When TaNa₃Se₃Te (Cmc2₁) is calculated with DFT-LDA (remark: doubtful: it includes the strain energy of another functional's geometry), the E_form is -0.88 eV/atom.
We ran HSE06 hybrid DFT on NiCoMn₅ (R3m) (ε_biax = +2% in the (0001) plane, all other strains zero) and found that its computed VBM–CBM gap is 0.00 eV.
When Zn₆Te₅S (I222) is calculated with MACE-MPA-0 (machine-learned potential), the Voigt–Reuss–Hill shear modulus is 24.97 GPa, the Hill-averaged Young's modulus is 64.83 GPa, the Hill-averaged Poisson ratio is 0.298, the isotropic aggregate VP is 3.850 km s⁻¹, the transverse wave speed cT in a polycrystalline solid is 2.065 km s⁻¹ and the Debye temperature from elastic wave velocities is 234.5 K.
We ran HSE06 hybrid DFT on CsMnBr3 (P63/mmc) (-1% biaxial strain in the (0001) plane) (remark: not the ground state) and found that its max. atomic spin moment ms is 4.616 μ_B. Measurements on unstrained CsMnBr3 (P63/mmc) find an ordered moment of 3.3 μB (for Mn, extrapolated to 0 K, by neutron scattering).
We ran PBEsol+DMFT on FeCl₂F₆ (R3̄) (at 3 GPa) and found that its computed VBM–CBM gap is 0.00 eV.
We ran r2SCAN meta-GGA on Pd₃Rh (Cmmm) and found that its transverse wave speed cT in a polycrystalline solid is 2.408 km s⁻¹ and its Debye temperature from elastic wave velocities is 329.8 K.
When SnGeSi₄C₄ (Cm) (ε_biax = -3.6% in the (010) plane, all other strains zero) is calculated with PET-OMAD-S (machine-learned potential), the E_strained − E_unstrained is 46.90 meV/atom and the mean in-plane stress (negative in compression) is -17.24 GPa.
When CdK₂GeTe₄ (I4̄2m) is calculated with SCAN (remark: doubtful: it includes the strain energy of another functional's geometry), the E_form is -0.68 eV/atom.
When VK₂Br₆ (Fm3̄m) (alternating spin-up and spin-down (001) planes) is calculated with HSE06 hybrid DFT, the total magnetic moment per atom is 0.00 Bohr magnetons per atom.
When TaSiC2 (R3m) is calculated with DFT-LDA, the E_form is 0.40 eV/atom.
We ran DFT (PBEsol) on InAsS₄ (I4̄) and found that its direction-averaged hole mass mh (harmonic mean) is 0.894 m0, its Voigt–Reuss–Hill shear modulus is 10.27 GPa, its Hill-averaged Young's modulus is 25.77 GPa, its C11 is 29.27 GPa and its C12 is 4.21 GPa.
When AlB₂N₃ (Cm) (at 1.5 GPa) is calculated with DFT-LDA (remark: doubtful), the direction-averaged hole mass mh (harmonic mean) is 1.062 m0.